Computed values

## GdHg2 (P6/mmm)
r2SCAN meta-GGA results
volume: 24.1 Å³ per atom

## FeRh2O4(OH) (Imm2)
r2SCAN+rVV10 results
volume: 10.0 Å³ per atom

## K5As2O4(N3)3 (P1)
DFT-LDA results
volume: 16.2 Å³ per atom

## CsMnTe2 (I-42d)
GGA-PBE results
volume: 39.9 Å³ per atom

## Cs2AgCuO2 (C2/m)
r2SCAN meta-GGA results
volume: 28.0 Å³ per atom

## FeNbF6 (Fm-3m)
GGA-PBE results
volume: 16.6 Å³ per atom
measured: FeNbF6 (R-3): volume = 14.92 Å³/atom (diffraction)

## HgTe (Cmce)
r2SCAN+rVV10 results
volume: 32.1 Å³ per atom
measured: HgTe (F-43m): volume = 33.85 Å³/atom (diffraction)

## W2Re4B3 (Ibam)
r2SCAN meta-GGA results
volume: 11.7 Å³ per atom

## Mn2SnO4 (Cmmm)
r2SCAN+U results
volume: 12.8 Å³ per atom

## K3Zn6Sb4As2 (I4/mmm)
r2SCAN+rVV10 results
volume: 25.5 Å³ per atom

## BaAlF5 (C2/c)
r2SCAN meta-GGA results
volume: 14.0 Å³ per atom
measured: BaAlF5 (P212121): volume = 13.55 Å³/atom (diffraction)

## AlCrF6 (Fm-3m)
GGA-PBE results
volume: 13.1 Å³ per atom

## ordered ZnSe0.25S0.75 (P-43m)
HSE06 hybrid DFT results
volume: 20.7 Å³ per atom

## Na5Li(O2)3 (P-62m)
r2SCAN meta-GGA results
volume: 11.7 Å³ per atom

## SrZnCl4 (I41/a)
r2SCAN meta-GGA results
volume: 25.4 Å³ per atom

## Pr2ScNbAs2 (P-4m2)
r2SCAN meta-GGA results
volume: 23.3 Å³ per atom

## ordered RuBr2.5Cl6.5 (P1)
r2SCAN+rVV10 results
volume: 31.7 Å³ per atom

## Na3La3SnGe2 (Pmc21)
r2SCAN meta-GGA results
volume: 28.1 Å³ per atom

## Ba3In2As4 (C2/c)
r2SCAN meta-GGA results
volume: 32.7 Å³ per atom

## Be3P4O13 (P1)
r2SCAN meta-GGA results
volume: 12.2 Å³ per atom

## RbI (I4/m)
rev-vdW-DF2 results
volume: 61.9 Å³ per atom
measured: RbI (Fm-3m): volume = 49.21 Å³/atom (diffraction)

## Li3Co2Fe2O8 (C2/m)
r2SCAN+U results
volume: 8.9 Å³ per atom

## Mn2Th4P3N4 (I4/mmm)
r2SCAN meta-GGA results
volume: 18.9 Å³ per atom

## Na3TiF6 (P21/c)
r2SCAN+U results
volume: 12.6 Å³ per atom